compound, space group, functional, remark, result, lab value
tetragonal CaMnSn, P4/nmm, HSE06, not the ground state, atomic volume 26.5 Å³ per atom, volume = 25.13 Å³/atom (diffraction)
orthorhombic CdHgSTe, Pmm2, HSE06, -, theoretical band gap E_g 0.48 eV, -
Mg2ZrO4, C2/m, SevenNet-0 (machine-learned potential), -, atomic volume 13.4 Å³ per atom, -
rhombohedral bismuth iron oxide, R3c, vdW-DF-cx, -, maximum site-projected spin moment 3.630 μ_B, "ordered moment = 3.8 μB (for Fe, approximate)"
rhombohedral caesium azide, R3̄m, PBEsol, -, "second-order elastic constant C33 28.67 GPa; second-order elastic constant C44 1.91 GPa; Voigt-Reuss-Hill Poisson ratio ν_VRH 0.403; speed of sound (longitudinal, polycrystalline) 2.541 km s⁻¹; shear sound speed (polycrystalline) 1.025 km s⁻¹; Θ_D (elastic) 115.4 K", -
cubic VMnAl₂, F4̄3m, PET-OMat-S (machine-learned potential), -, Hill-averaged shear modulus G_H 53.85 GPa; VRH-averaged elastic modulus E 143.8 GPa; second-order elastic constant C11 182.5 GPa; second-order elastic constant C12 126.3 GPa; second-order elastic constant C44 83.13 GPa; Voigt-Reuss-Hill Poisson ratio ν_VRH 0.335, -
monoclinic strontium pyrotantalate, C2/m, r2SCAN, -, average nearest-neighbor distance at the 6-coordinate Sr site 2.488 Å, -
orthorhombic barium hafnium sulfide, Cmmm, TASK, doubtful, average electron effective mass 0.34 mₑ, -